1. Ba2CaFeO6(110) slab (space group Fm-3m), film 5.8 angstroms in thickness: GGA-PBEsol E_vac − E_VBM 4.46 eV
2. Fr5HF4(110) slab (space group I4/m), film 13.7 angstroms in thickness: HSE E_vac − E_VBM 3.69 eV
3. BaZnO2(010) slab (space group Pna21), film 3.7 angstroms in thickness: PBEsol+D3(BJ) E_vac − E_VBM 3.06 eV
4. RhPSe(001) slab (space group P213), film 11.6 angstroms in thickness: GGA-PBEsol E_vac − E_VBM 5.04 eV
5. Ag2SnS2Se(100) slab (space group Cmc21), film 6.1 angstroms in thickness: vdW-DF3-opt1 E_vac − E_VBM 5.96 eV
6. LaVO4(001) slab (space group I41/a), film 5.9 angstroms in thickness: r²SCAN E_vac − E_VBM 7.08 eV
7. In2Te5 (space group C2/m), two-dimensional structure, 1 monolayer: rVV10 E_vac − E_VBM 5.12 eV
8. CuNb2O6(100) slab (space group P-1), film 7.3 angstroms in thickness: r²SCAN (remark: not the ground state) E_vac − E_VBM 6.35 eV
9. KLiTlSb (space group R3m), (11-20) surface, 7.1 Å film: r²SCAN E_vac − E_VBM 3.58 eV
10. La2NSeF(110) slab (space group C2/m), film 11.4 angstroms in thickness: GGA-PBEsol E_vac − E_VBM 4.52 eV
11. InSnTe (space group R-3m), sheet, 1 layer: SG4 E_vac − E_VBM 4.56 eV
12. ordered Si0.5Ge0.25Sn0.25(100) slab (space group Ama2), H-terminated 12.1 Å slab: HSE E_vac − E_VBM 4.72 eV
13. FeNb2O6(010) slab (space group C2/m), film 5.6 angstroms in thickness: GGA-PBEsol E_vac − E_VBM 3.73 eV
14. CuF3 (space group C2/m), sheet, 1 layer: r2SCAN+D3(BJ) E_vac − E_VBM 10.17 eV
15. Li2HfBr6 (space group P-31m), two-dimensional structure, 1 monolayer: r2SCAN+rVV10 E_vac − E_VBM 7.64 eV
16. ZrS2(001) slab (space group Fd-3m), film 7.7 angstroms in thickness: HSE E_vac − E_VBM 6.35 eV [experiment: ZrS2 (P-3m1): ionisation energy 6.9 eV (single crystal, (001) face, photoemission threshold)]
17. ordered Hf0.5Zr0.5S1.5Se0.5 (space group C2/m), two-dimensional structure, thickness of 3 layers: r2SCAN+rVV10 E_vac − E_VBM 6.38 eV
18. LiLuTe2 (space group R-3m), (11-20) surface, 10.5 Å film: HISS+SOC E_vac − E_VBM 5.21 eV
19. CdSn3Se4 (space group R-3m), (10-10) surface, 6.0 Å film: HISS E_vac − E_VBM 5.07 eV
20. In3BAs2Sb2(010) slab (space group Cm), film 6.3 angstroms in thickness: HISS+SOC E_vac − E_VBM 5.31 eV
21. HfPt4S4Se6 (space group C2/m), two-dimensional structure, thickness of 2 layers: r²SCAN E_vac − E_VBM 5.65 eV
22. BiSb2GaSe6 (space group Cm), two-dimensional structure, thickness of 3 layers: HSEsol+SOC (remark: doubtful) E_vac − E_VBM 5.85 eV
23. LaInO3 (space group P63/mmc), (11-20) surface, 7.6 Å film: GGA-PBEsol E_vac − E_VBM 5.23 eV
24. In2AlAs3 (space group Imm2), (010) surface, 12.6 Å film: DFT-LDA E_vac − E_VBM 5.13 eV
25. KAlS2(001) slab (space group C2/c), film 5.1 angstroms in thickness: r²SCAN (remark: doubtful: the cells may differ in a second way, such as a distortion that only some of them made, so their differences needn't come from the stated change) E_vac − E_VBM 5.22 eV
26. Pb3SeTe2 (space group Immm), (001) surface, 20.1 Å film: MGGAC E_vac − E_VBM 5.00 eV
27. ordered Mg0.5Cd0.5Te(110) slab (space group Pmn21), film 11.9 angstroms in thickness: HSE E_vac − E_VBM 6.07 eV
28. ordered AlAs0.6Sb0.4(010) slab (space group Cm), film 6.2 angstroms in thickness: MS0 E_vac − E_VBM 5.43 eV
29. ordered Ga0.5Al1.5NP(11-20) slab (space group P3m1), film 8.7 angstroms in thickness: PBEsol+D3(BJ) E_vac − E_VBM 5.01 eV
30. Fe2P2O7(010) slab (space group C2/m), film 4.0 angstroms in thickness: r²SCAN E_vac − E_VBM 4.73 eV
31. WTiO4(001) slab (space group P21), film 5.1 angstroms in thickness: WC E_vac − E_VBM 5.90 eV
32. YTiF6(001) slab (space group Fm-3m), film 8.2 angstroms in thickness: r²SCAN E_vac − E_VBM 4.65 eV